Simulation summary

LAK run on CsCl-type CsI (Pm-3m) finished: calculated minimum direct band gap = 4.58 eV [experiment: band gap = 6.3 eV (B2 (CsCl-type))]
HISS run on AgNbO3 (Pbcm), on the r2SCAN structure finished: calculated minimum direct band gap = 3.89 eV [experiment: optical gap = 2.8 eV (roughly, at an unstated temperature, by optical absorption, on a polycrystal)]
HLE17 run on KAg2SbS3 (P-1, no. 2), geometry optimized with r2SCAN finished: calculated minimum direct band gap = 2.26 eV
revPBE run on PrScO3 (Pnma) (remark: 4f levels left out) finished: calculated minimum direct band gap = 4.32 eV [experiment: band gap = 4.74 eV]